1. tetragonal ScGaN2 (space group P-4m2, tetragonal): GGA-PBE average volume per atom 13.2 Å3/atom
2. tetragonal LuVSe4 (space group I41/amd, tetragonal): PET-OMAD-S+D3(BJ) (machine-learned potential) average volume per atom 25.0 Å3/atom
3. CuAu-I GaAlAs2, [001] axis strained uniaxially by -2.4%: SevenNet-l3i5 (machine-learned potential) average volume per atom 23.6 Å3/atom
4. zincite (zinc monoxide), (0001) in-plane biaxial strain of +3.6%: SevenNet-l3i5 (machine-learned potential) average volume per atom 12.8 Å3/atom; vs experimental value: unstrained ZnO (P63mc): volume 11.90 Å³/atom (298 K, diffraction)
5. rhombohedral TiSiC2 (space group R3m, rhombohedral), [1-100] axis strained uniaxially by -1%: GGA-PBEsol average volume per atom 11.5 Å3/atom
6. hexagonal boron nitride (space group P63/mmc, hexagonal): GFN1-xTB (tight binding) average volume per atom 5.6 Å3/atom; vs experimental value: BN (F-43m): volume 5.91 Å³/atom (diffraction)
7. B2 WMo (space group Pm-3m, cubic): GGA-PBE average volume per atom 15.9 Å3/atom
8. orthorhombic titanium trialuminide (space group Fmmm, orthorhombic): EAM (force field) (remark: doubtful: it relaxed to a cell whose proportions differ from the given one's by over 8%) average volume per atom 17.1 Å3/atom